HSE06 run on Ge2As2Te5 (P-3m1) finished: calculated band gap = 0.5 eV
r2SCAN+U run on Ni2Mn3O8 (P63mc) finished: density = 5.18 g/cm³, energy above competing phases = 54 meV/atom
r2SCAN run on BaGdO2 (R-3m) finished: density = 7.81 g/cm³, energy above competing phases = 90 meV/atom, cohesive energy = 5.89 eV/atom, states at Fermi level = 0.30 per eV per atom
r2SCAN+rVV10 run on CuAlTeSe (I212121) finished: magnetic moment = 0.0 μB per atom
r2SCAN run on PbTa3S6 (P63/mcm) finished: formation energy = -1.2 eV per atom
r2SCAN+rVV10 run on La3AlO (Pm-3m), (110) face finished: work function = 2.8 eV
r2SCANh run on BiCu16Ga15Te16S16 (P1) finished: magnetic moment = 0.0 μB per atom
r2SCAN run on La4AuTe3 (Cmmm) finished: volume = 33 Å³ per atom
r2SCAN run on Pt3Si2 (Cmcm), interstitial He finished: binding energy of one added He atom = -2.06 eV, volume that one added He atom takes up = 3.4 Å³, change of the cell's net moment with one He atom added = 0.00 μB
r2SCAN run on Sr3CaRu2O9 (P21/c) finished: volume = 13 Å³ per atom; vs observed: volume 13.14 Å³/atom (diffraction)
r2SCAN run on B2 TiCo (Pm-3m), (110) face (remark: on (110), next to Co and Ti) finished: energy of CH4's fragments side by side in r2SCAN = -0.89 eV
HSE06 run on LiAgO (I4/mmm), neutral O vacancy defect finished: change of the net moment by a vacancy = 0.00 μB
r2SCAN run on Fe3Pd4 (I4/mmm) finished: formation energy = -0.1 eV per atom
HSEsol run on K8Ag8Bi7GaCl40 (P-1) finished: calculated band gap = 3.6 eV
r2SCAN run on ZrReSi (P-62m) finished: elongation of the equilibrium shape = 1, flatness of the equilibrium shape = 1.08, share of the equilibrium shape on its main form of face = 48 %, mean surface energy of the equilibrium shape = 2.758 J/m², formation energy of a 5 nm particle = -0.491 eV per atom, sphericity of the equilibrium shape = 0.97
r2SCAN run on Er4P3I (P63/mmc) finished: shear modulus = 46 GPa, Young's modulus = 114 GPa